DFT results

Q: What does HSE06@PBE give for high tridymite (O2Si) (+1.5% shear strain between [1-100] and [11-20])?
A: The theoretical band gap is 7.16 eV.
In experiments on unstrained O2Si (phase not stated), the band gap is 9.0 eV (indirect).

Q: What does DFT (PBEsol) give for TiTa2Al9 in Fmmm (+1% biaxial strain in the (001) plane)?
A: The theoretical band gap is 0.00 eV.

Task: estimate the r2SCAN meta-GGA result for a 2D slab of BeCSiTe.
Answer: theoretical band gap 0.42 eV

Task: estimate the DFT (PBE) result for C2CdHgO6 in #148 (+3% biaxial strain in the (0001) plane).
Answer: theoretical band gap 1.27 eV

Task: estimate the AM05 result for Cd4MgO5 in #160 (remark: doubtful: so small a gap may close between the k-points).
Answer: theoretical band gap 0.02 eV

Task: estimate the PBE0@PBE result for K2PtSeS in Pmmm (-1.6% biaxial strain in the (001) plane).
Answer: theoretical band gap 2.78 eV

Task: estimate the optB88-vdW result for BaO6PbZr2 in #25 (-1.5% biaxial strain in the (010) plane).
Answer: theoretical band gap 3.38 eV

Task: estimate the mBJ result for SeSn3Te2 in #12 (+1.6% uniaxial strain along [010]) (remark: doubtful: so small a gap may close between the k-points).
Answer: theoretical band gap 0.04 eV

Q: What does DFT (PBE) give for InN2Sc in #164 (+2.4% uniaxial strain along [0001])?
A: The theoretical band gap is 0.60 eV.

Q: What does HSE06 hybrid DFT give for wurtzite CdTe in P63mc?
A: The theoretical band gap is 1.60 eV.
Experiment gives CdTe (P63mc) a band gap of 1.47 eV (film, UV-Vis absorption).

Q: What does DFT (PBE) give for a 2D slab of Re2Se3Te?
A: The theoretical band gap is 0.00 eV.

Task: estimate the r2SCAN meta-GGA result for beta-Be.
Answer: theoretical band gap 0.00 eV
As measured, Be (P63/mmc) has a band gap of 0 eV (a metal, no gap).

Q: What does HSE06 hybrid DFT give for a sheet of SnIn2Te4?
A: The theoretical band gap is 0.00 eV.

Q: What does HSE06@PBE give for cubic O2Zr in #225?
A: The theoretical band gap is 5.43 eV.
Experimentally, it has a band gap of 5.8 eV (cubic fluorite, indirect).

Task: estimate the r2SCAN meta-GGA result for B2NSb in #156 (+2% biaxial strain in the (0001) plane).
Answer: theoretical band gap 0.00 eV

Q: What does DFT (PBEsol) give for ilmenite-type AgBiO3 (+3.6% uniaxial strain along [0001], other dimensions held)?
A: The theoretical band gap is 0.00 eV.
Measurements on unstrained AgBiO3 (R-3) find an optical gap of 0.87 eV (diffuse reflectance).

Q: What does DFT (PBEsol) give for a 2D slab of BiBr4Li?
A: The theoretical band gap is 2.45 eV.

Task: estimate the HSE06@PBE result for Ge2N4Sn in #11.
Answer: theoretical band gap 2.52 eV

Task: estimate the HSE06 hybrid DFT result for Si2GeSn in R3m.
Answer: theoretical band gap 0.50 eV

Task: estimate the DFT (PBE) result for Hf2ZrTiO8 in P-4m2 (at 1.5 GPa).
Answer: theoretical band gap 2.30 eV

Q: What does optB88-vdW give for BiCuSO in P4/nmm?
A: The theoretical band gap is 0.54 eV.
Measurements on BiCuSO (P4/nmm) find an optical gap of 1.1 eV (powder, 298 K, approximate, optical absorption spectroscopy).

Task: estimate the r2SCAN meta-GGA result for Ba2YTaO6 in Fm-3m.
Answer: theoretical band gap 3.98 eV
Measurements on it find a band gap of 4.6 eV (powder, diffuse reflectance).

Task: estimate the r2SCAN+rVV10 result for CrHf4N6Nb in #164 (+1.2% uniaxial strain along [0001]).
Answer: theoretical band gap 0.00 eV

Task: estimate the DFT (PBEsol) result for AlGa3P3Sb in #156 (-1.5% biaxial strain in the (10-10) plane).
Answer: theoretical band gap 0.00 eV